Computed values

Crystal, Space group, System, Theory, Volume per atom [Å³ per atom], expt.
NiAs-type MgTe, P63/mmc, -2% biaxial strain in the (10-10) plane, SevenNet-l3i5+D3(BJ) (machine-learned potential), 25, unstrained MgTe (P63mc): volume = 32.42 Å³/atom (diffraction)
Sm3Ni4Si4, I-43m, -, GGA-PBE, 17, -
ordered W0.5Mo0.5As0.5P0.5, Pmm2, uniaxial strain ε = +1.5% along [010], PET-OMat-S (machine-learned potential), 15, -
ordered Ga0.75Al0.25P, Amm2, "(001) biaxial strain, ε = +0.75%", GFN1-xTB (tight binding), 22, -